First-principles data

According to DFT (PBEsol), Mg8Ir2MnCu (P422) (remark: not the ground state) has a volume of 18 Å³ per atom. At the MACE-MPA-0 (machine-learned potential) level, IrPdAl₄ intermetallic (C2/m) shows a volume of 14 Å³ per atom. At the DFT (r2SCAN) level, magnesium germanium phosphide (MgGeP₂) (P4̄m2) (under uniaxial strain of -1% in the [100] direction) shows a volume of 22 Å³ per atom. At the DFT (PBEsol) level, SrHfSi₂O₇ (Cmcm) shows a volume of 13 Å³ per atom. According to mBEEF, the barium cobalt iridium oxide BaCoIrO₆ (P312) has a volume of 14 Å³ per atom. According to DFT (r2SCAN), carbon dioxide (CO₂) (C2) ((001) plane strained biaxially by -1%) has a volume of 9 Å³ per atom. As measured, unstrained CO2 (Pa-3) has a volume of 14.82 Å³/atom (150 K, diffraction). At the DFT (r2SCAN) level, W2N (R-3m) (at 8 GPa) shows a volume of 12 Å³ per atom. At the PBEsol+D3(BJ) level, SrAlSnH (P3m1) shows a volume of 21 Å³ per atom. At the r²SCAN+D3(BJ)-ATM level, the scandium cadmium bismuth oxide ScCd₂BiO₆ (R3) shows a volume of 13 Å³ per atom. According to PET-OMat-S (machine-learned potential), L12 TaRh₃ has a volume of 15 Å³ per atom. In experiments on it, the volume is 14.38 Å³/atom (diffraction). At the DFT (PBEsol) level, B19 TiAu (Pmma) (-1% biaxial strain in the (100) plane) shows a volume of 16 Å³ per atom. Experimentally, unstrained TiAu (Pm-3m) has a volume of 17.23 Å³/atom (diffraction). At the DFT (PBEsol) level, Na2LiP (P63/mmc) shows a volume of 20 Å³ per atom. According to DFT (r2SCAN), CdAs2 (I4122) has a volume of 25 Å³ per atom. At the PET-OMat-S (machine-learned potential) level, W₂V₂CN₃ (Cmmm) shows a volume of 10 Å³ per atom. According to DFT (r2SCAN), SrSn4Se5 (Immm) (-2% uniaxial strain along [010]) has a volume of 28 Å³ per atom. At the DFT (PBEsol) level, Cs₂PtF₄Cl₂ (I4/mmm) (under uniaxial strain of -1% in the [001] direction) shows a volume of 23 Å³ per atom. At the DFT (PBEsol) level, indium monosulfide (InS) (Pnnm) ((010) plane strained biaxially by -4.5%) (remark: doubtful: it relaxed to a cell whose proportions differ from the given one's by over 8%) shows a volume of 22 Å³ per atom. Experimentally, unstrained InS (Pnnm) has a volume of 23.29 Å³/atom (diffraction). According to SCAN+rVV10, Nb₃Ru intermetallic (Pm3̄n) has a volume of 17 Å³ per atom. At the MACE-MPA-0 (machine-learned potential) level, ScMnCo4 (F-43m) shows a volume of 13 Å³ per atom. At the hybrid DFT (HSE06) level, Mn₂Sn intermetallic (I4/mmm) (remark: doubtful: it relaxed to a cell whose proportions differ from the given one's by over 8%) shows a volume of 18 Å³ per atom. Measurements on Mn2Sn (P63/mmc) find a volume of 15.48 Å³/atom (diffraction). At the MACE-MPA-0 (machine-learned potential) level, Sc4Ir2Pt (R-3m) shows a volume of 19 Å³ per atom. According to DFT (r2SCAN), CsRbSn2O3 (R-3m) (at 4.5 GPa) has a volume of 22 Å³ per atom. At the optB88-vdW level, the indium gallium phosphide In₂GaP₃ (I4̄m2) (2 GPa) shows a volume of 24 Å³ per atom. According to rVV10, the bismuth aluminum selenide Bi₃AlSe₆ (R3m) has a volume of 28 Å³ per atom. According to vdW-DF3-opt2, AlB2-type NbB2 (P6/mmm) has a volume of 9 Å³ per atom. At the DFT (r2SCAN) level, ScTiZr₆Cu₄ intermetallic (I4mm) ((001) plane strained biaxially by +1.2%) shows a volume of 19 Å³ per atom. At the r²SCAN-L level, Al4NAs3 (Amm2) (+1% biaxial strain in the (010) plane) shows a volume of 19 Å³ per atom. According to DFT (PBEsol), CoCu₂In₂ intermetallic (P3m1) (16 GPa) has a volume of 14 Å³ per atom. According to MACE-MPA-0+D3(BJ) (machine-learned potential), the magnesium yttrium oxide Mg₃Y₂O₆ (R3m) has a volume of 14 Å³ per atom. According to hybrid DFT (HSE06), cesium hexafluoroosmate(V) (CsOsF₆) (R3̄) (under uniaxial strain of -3% in the [11̄00] direction) (remark: doubtful: two programs disagree under PBEsol) has a volume of 19 Å³ per atom. According to LAK, the tungsten tantalum boride W₂TaB₂ (P4/mbm) has a volume of 12 Å³ per atom. According to DFT (PBEsol), HgZn3TeS3 (Cm) has a volume of 23 Å³ per atom.